DFT results

* tetragonal Ge2 Ni11 Se4 (P4mm): r2SCAN+rVV10 bulk modulus K 84 GPa
* orthorhombic Fe1 Ti63 (Fmm2): DFT-PBEsol bulk modulus K 118 GPa
* rhombohedral Cd1 Ga1 S1 Sb1 (R3m): DFT-r2SCAN bulk modulus K 55 GPa
* tetragonal Nb8 Ni2 Pd1 Sb4 (I-42m): DFT-PBEsol bulk modulus K 169 GPa
* B2 nickel monosilicide (Pm-3m): DFT-r2SCAN bulk modulus K 201 GPa [expt.: NiSi (Pnma): bulk modulus = 165 GPa (powder, 300 K, synchrotron X-ray diffraction in a diamond anvil cell)]
* HfNb8B12 (Immm): DFT-r2SCAN bulk modulus K 278 GPa
* triclinic Na2 Ni7 O14 (P-1): r2SCAN+U bulk modulus K 68 GPa
* monoclinic Mn4 Ni2 O12 Zn3 (C2/c): r2SCAN+U bulk modulus K 183 GPa
* orthorhombic Li2 O6 Sn1 Te1 (Pnn2): DFT-r2SCAN bulk modulus K 111 GPa
* orthorhombic As1 N3 Zn2 (Cmc21): DFT-r2SCAN bulk modulus K 170 GPa
* In15VSe16S8 (Cm): r2SCAN+rVV10 bulk modulus K 20 GPa
* LaPt2Al (Pnma): DFT-r2SCAN bulk modulus K 114 GPa